{"formula": "MnGeO₃", "sg": "R3c", "case": "biaxially strained by -1.2% in the (0001) plane", "xc": "LDA", "net moment [μB/atom]": 0.0}
{"formula": "AlLiK₄F₈", "sg": "C2/m", "xc": "PET-MAD-S 1.6 (machine-learned potential)", "shear modulus (Hill average) [GPa]": 21.79, "Young's modulus (Hill average) [GPa]": 55.48, "Poisson's ratio (Hill average)": 0.273, "longitudinal speed of sound in a polycrystal [km/s]": 4.984, "transverse speed of sound in a polycrystal [km/s]": 2.785, "elastic Debye temperature [K]": 378.9}
{"formula": "Sn₄RuIn", "sg": "I4/mcm", "xc": "PBEsol", "remark": "without LO-TO splitting", "top optical phonon [cm-1]": 171}
{"formula": "anatase-type ZrO₂", "case": "biaxially strained by -1% in the (001) plane", "xc": "GW (G0W0@PBE)", "theoretical smallest direct gap [eV]": 6.008, "measured": "unstrained ZrO2 (monoclinic, P21/c): smallest direct gap = 5.3 eV (electron energy loss spectroscopy)"}